When monoclinic In2BAlN4 (Pm) is calculated with PET-OMat-S (machine-learned potential), the volume is 12 Å³/atom.
We ran r²SCAN on hexagonal Na6SbBi (P-6m2) (uniaxially strained by +2% along [0001], zero transverse strain) and found that its calculated bandgap is 0.5 eV.
When trigonal Al3NiPt (P3m1) ((11-20)-plane biaxial strain: -1.5%) is calculated with GGA-PBEsol, the perpendicular strain ε⊥ along the (11-20) normal is 1.138 %.
We ran PET-OMAD-S (machine-learned potential) on trigonal Al2Ga (P-3m1) (+1.5% [0001] uniaxial strain) and found that its lowest optical phonon frequency at Γ (imaginary shown as negative) is 75.63 1/cm.
When Cs2Se (P63/mmc) (at 0.5 GPa) is calculated with GGA-PBE (remark: without LO-TO splitting), the highest phonon wavenumber at q = 0 (without LO–TO splitting) is 103 1/cm.
We ran PBE+D3(BJ) on monoclinic ordered TaW0.5Mo0.5S4 (Cm) and found that its density of states within about 0.4 eV of the Fermi energy is 0.413 states/eV per atom.
We ran PBE+D3(BJ) on monoclinic VInTe4 (P21/m) (NM calculation) and found that its calculated bandgap is 0.0 eV.
We ran PBE+D3(BJ) on orthorhombic ordered Hf0.5Ti0.5NCl (Pmm2) (remark: without LO-TO splitting) and found that its highest phonon wavenumber at q = 0 (without LO–TO splitting) is 702 1/cm.
When cubic SnTi3 (Pm-3m) is calculated with GGA-PBEsol, the volume is 17 Å³/atom.
We ran PET-MAD-S 1.6 (machine-learned potential) on trigonal Ge2Si (P3m1) (-1.5% [11-20] uniaxial strain) and found that its ΔE vs. the undeformed cell is 1.987 meV atom⁻¹ and its uniaxial normal stress (compression negative) is -1.889 GPa.
When monoclinic LuLaSi2O7 (C2) (sheared by +4.5% between the [100] and [010] axes) is calculated with GGA-PBEsol, the conduction-band effective mass is 0.51 m_e.
When tetragonal Bi2Pt (I4/mmm) ((001)-plane biaxial strain: +1%) is calculated with DFT-LDA, the density of states within about 0.2 eV of the Fermi energy is 0.447 states/eV per atom.
We ran TPSS on zincblende GaP and found that its energy relative to wurtzite is -7.07 meV atom⁻¹.
When an atomically thin sheet of SnCuO2 (both in-plane lattice constants changed by +1.5%) is calculated with GGA-PBEsol, the average nearest-neighbor distance is 2.019 Å, the height difference Δz between the highest and lowest atoms is 1.474 Å, the minimum first-shell distance around Cu is 1.944 Å and the longest Cu–neighbour distance in the first coordination sphere is 1.944 Å.
When W3MoO12 (Cm) (+1.2% uniaxial strain along [100]) is calculated with r²SCAN (remark: doubtful), the mh* (harmonic average over directions) is 1.732 m_e.
We ran rev-vdW-DF2 on triclinic ordered GeSe0.75S0.25 (P-1) and found that its volume is 23 Å³/atom.
When orthorhombic MgSiO3 (Ibam) is calculated with PBE+D4+U, the conduction-band effective mass is 0.49 m_e.
We ran PET-OMat-S+D3(BJ) (machine-learned potential) on monoclinic Sr2CP2Cl2 (C2/m) ((001) in-plane biaxial strain of -3%, no out-of-plane cell relaxation) and found that its ΔE vs. the undeformed cell is 11.01 meV atom⁻¹ and its average in-plane stress (σxx + σyy)/2 (tensile > 0) is -2.372 GPa.
Measurements on unstrained TiO2 (P42/mnm) find a shear modulus of 111.6 GPa (Hill average of measured elastic constants). Measurements on unstrained TiO2 (rutile, P42/mnm) find a Young's modulus of 290 GPa, a C13 of 149.6 GPa (single crystal, 298 K, adiabatic), a C33 of 484 GPa (single crystal, 298 K, adiabatic) and a C44 of 124.43 GPa (single crystal, 298 K). We ran GGA-PBEsol on tetragonal TiO2 (P42/mnm) (at the lattice parameters of SnO2) and found that its VRH shear modulus G is 78.90 GPa, its Young's modulus (Voigt–Reuss–Hill average) is 186.4 GPa, its elastic stiffness c13 is 84.48 GPa, its elastic stiffness c33 is 250.9 GPa and its elastic stiffness c44 is 88.38 GPa.
In the lab, Ge2Sb2Te5 (layered tetradymite-like, P-3m1) shows a formation enthalpy of -96.16 kJ/mol (298 K, silver-saturated, extrapolated from 455-505 K, EMF of galvanic cells). When monoclinic Ge2Sb2Te5 (Cm) is calculated with GGA-PBE, the ΔHf is -0.1 eV per atom.
When monoclinic ordered In0.5Al1.5O3 (Cm) ((001)-plane biaxial strain: -0.5%) is calculated with PBE+D3(BJ), the calculated bandgap is 2.9 eV.
We ran GGA-PBEsol on HgZn2Sn (F-43m) (at 4 GPa) and found that its calculated bandgap is 0.0 eV.
We ran HSE06@PBE on hexagonal ordered YIn0.5Ga0.5O3 (P-6m2) (P = 6 GPa) and found that its calculated bandgap is 3.9 eV.
When orthorhombic TiSnSr2O6 (Pmm2) is calculated with r²SCAN (remark: doubtful: it includes the strain energy of another functional's geometry), the ΔHf is -3.0 eV per atom.
We ran rSCAN on CrWN2 (P-6m2) (remark: doubtful: it includes the strain energy of another functional's geometry) and found that its ΔE relative to the P-62m configuration is 83.84 meV atom⁻¹.
We ran PW91 on tetragonal IrCo (P4/nmm) (P4/nmm ordering, 17% unlike pairs) and found that its calculated bandgap is 0.0 eV.
We ran r²SCAN on tetragonal SnZrCa2O6 (P4/mmm) (remark: doubtful: it includes the strain energy of another functional's geometry) and found that its ΔHf is -2.9 eV per atom.
We ran GGA-PBEsol on rhombohedral Cu3InO2 (R-3m) (P = 5 GPa) and found that its relative volume variation is -6.997 %.
We ran HSE on HfZr2TiO8 (Pm) and found that its calculated bandgap is 5.0 eV.
When orthorhombic ZnMgSiO4 (Imma) (+2.4% [001] uniaxial strain) is calculated with GGA-PBE, the calculated direct band gap is 3.181 eV.
We ran GFN1-xTB (tight binding) on trigonal ordered Si0.5Ge0.5 (P3m1) and found that its volume is 23 Å³/atom.
We ran r²SCAN on Ti4MoC2N3 (R3m) and found that its volume is 10 Å³/atom.